Calculated properties

Compound	Symmetry	System	Functional	Remark	Result	observed
KLu2NbO6	R3, rhombohedral	-	DFT (LDA)	-	computed lowest direct bandgap 3.533 eV	-
Zn4S3Se	Pmm2	-	SOGGA	-	computed lowest direct bandgap 1.775 eV	-
AgAlSiSe4	I-4, tetragonal	-	HISS	-	computed lowest direct bandgap 3.713 eV	-
KLiZrF6	P312, trigonal	-	DFT-PBEsol	-	computed lowest direct bandgap 7.239 eV	-
Ga2AlB2Sb5	Cm, monoclinic	-	MS-PBEl	-	computed lowest direct bandgap 0.304 eV	-
Te	P3121	+4.5% shear strain between [0001] and [1-100]	DFT (LDA)	-	computed lowest direct bandgap 0.365 eV	unstrained Te (P3121): band gap = 0.32 eV (298 K)
ordered AlP0.2As0.2Sb0.6	Imm2, orthorhombic	-	DFT (LDA)	-	computed lowest direct bandgap 0.940 eV	-
ordered AlP0.8As0.2	Imm2, orthorhombic	at 8 GPa	DD-r²SCANH	-	computed lowest direct bandgap 2.179 eV	-
Ga2In2TeS3Se2	P1	-	DFT-PBEsol	-	computed lowest direct bandgap 1.022 eV	-
Ag2MgGeSe2Te2	C2, monoclinic	on the lattice of Ag2CdGeSe2Te2	DFT (LDA)	doubtful: the gap is so narrow that the bands may be crossed or inverted	computed lowest direct bandgap 0.132 eV	-
ZrPt2S2Se4	P3m1, trigonal	+3% shear strain between [11-20] and [1-100]	HISS	doubtful	computed lowest direct bandgap 1.013 eV	-
ordered Mg0.25Cd0.25Hg0.5Se	I-42m, tetragonal	+1.6% uniaxial strain along [100], other dimensions held	PBE0	-	computed lowest direct bandgap 1.641 eV; energy relative to the unstrained structure 1.429 meV/atom; uniaxial normal stress (compression negative) 1.001 GPa	-
NaLi2BrI2	I4/mmm, tetragonal	-	DFT-PBEsol	-	computed lowest direct bandgap 4.001 eV	-
BaCaS2	R-3m	on the lattice of SrCaS2	DFT (LDA)	-	computed lowest direct bandgap 2.127 eV	-
Mg2ZrS3O	Cm, monoclinic	-	HSE12s	-	computed lowest direct bandgap 3.377 eV	-
RbLiSO4	F-43m	on the lattice of CsLiSO4	DFT (r2SCAN)	-	computed lowest direct bandgap 5.595 eV	-
In3GaAl2N6	P3m1, trigonal	-	SCAN0	-	computed lowest direct bandgap 2.451 eV	-
wurtzite ZnTe	P63mc	+2% biaxial strain in the (11-20) plane	hybrid DFT (HSE06)	-	computed lowest direct bandgap 1.905 eV; energy relative to the unstrained structure 6.533 meV/atom; average in-plane normal stress (+ tensile, − compressive) 1.786 GPa	ZnTe (P63mc): band gap = 2.3 eV (nanostructure, micro-photoluminescence of single nanowires at room temperature)
Ga2AlN3	C222_1, orthorhombic	-	evGW0@PBEsol	-	computed lowest direct bandgap 3.921 eV	Ga2AlN3 (alloy, P63mc): band gap = 4.09 eV (film, photoluminescence peak)
Ga3BAs4	P-4m2, tetragonal	-	hybrid DFT (HSE06)	-	computed lowest direct bandgap 1.227 eV	-
CO2	R-3c, rhombohedral	at 3 GPa	HSE06+D3(BJ)	-	computed lowest direct bandgap 8.842 eV	-
SnS2	Pna2_1, orthorhombic	-	DSH	-	computed lowest direct bandgap 3.530 eV	SnS2 (P-3m1): smallest direct gap = 2.88 eV (optical measurement)
LiAsF6	Fm-3m, cubic	-	DD-PBE0	-	computed lowest direct bandgap 12.98 eV	-
ordered W0.5Mo0.5O3	R3m, rhombohedral	at 6 GPa	hybrid DFT (HSE06)	-	computed lowest direct bandgap 3.324 eV	-
ordered InAs0.75P0.25	Cm, monoclinic	-	r²SCAN+rVV10	-	computed lowest direct bandgap 0.385 eV	-
SnPbCl4	P-1, triclinic	-	optB88-vdW	-	computed lowest direct bandgap 3.055 eV	-
FeSi-type RuGe	-	+2% uniaxial strain along [111]	DFT-PBEsol	doubtful: the gap is so narrow that the bands may be crossed or inverted	computed lowest direct bandgap 0.223 eV	unstrained RuGe (B20 cubic, P213): band gap = 0.15 eV (ceramic, electrical resistivity)
K2AgRhF6	Fm-3m	-	DD-r²SCANH	doubtful: the step to a band edge, which was taken from another method's bands, may not hold here	computed lowest direct bandgap 5.538 eV	-
KYS2	P6_3/mmc, hexagonal	-	DD-r²SCANH	-	computed lowest direct bandgap 4.718 eV	-
sphalerite (ZnS)	-	-	HSEsol	-	computed lowest direct bandgap 3.229 eV	band gap = 3.7 eV (sphalerite, 0 K)
In2Se5	I4/m, tetragonal	-	hybrid DFT (HSE06)	-	computed lowest direct bandgap 2.178 eV	-
NaIF6	R-3, rhombohedral	-	HLE16	-	computed lowest direct bandgap 4.208 eV	-